First-principles data

Crystal  Symmetry  System  experiment  Method  Result
1T-SnS2  -  ε_biax = +0.5% in the (0001) plane  unstrained SnS2 (P-3m1): electron mobility = 50 cm²/(V s) (single crystal)  PBEsol on HSE06 bands + SOC  electron mobility at 300 K (mean over directions) 73.92 cm²/(V s); electron mobility at 300 K (in the strained plane, on average) 77.73 cm²/(V s); electron mobility at 300 K (normal to the strained plane) 66.29 cm²/(V s); hole mobility at 300 K (mean over directions) 19.64 cm²/(V s); hole mobility at 300 K (in the strained plane, on average) 6.038 cm²/(V s); hole mobility at 300 K (normal to the strained plane) 46.85 cm²/(V s)
2H-SiC  P6_3mc  ε_biax = -0.8% in the (0001) plane  SiC (6H, P63mc): thermal conductivity = 4.9 W/(cm K) (single crystal, in the basal plane, 300 K, n-type, N impurity 1e17 per cm3, longitudinal heat flow); unstrained SiC (4H, P63mc): thermal conductivity = 4.9 W/(cm K) (298 K, high purity); unstrained SiC (6H, P63mc): thermal conductivity = 273 W/(m K) (single crystal, along c, 300 K, semi-insulating)  PET-OMat-S (machine-learned potential)  mean lattice thermal conductivity at 300 K 452.1 W/(m K); lattice thermal conductivity across the c axis at 300 K 482.9 W/(m K); lattice thermal conductivity along the c axis at 300 K 390.5 W/(m K); mean lattice thermal conductivity at 300 K with a single isotope of each element 512.4 W/(m K)
ZnTe  -  ε_biax = -0.8% in the (001) plane  unstrained ZnTe (F-43m): volume = 28.22 Å³/atom (diffraction)  PBEsol  volume 27.7 Å³/atom
InN  -  ε_biax = +1.5% in the (0001) plane  unstrained InN (P63mc): band gap = 0.7 eV (approximate)  r²SCANh  computed band gap 0.61 eV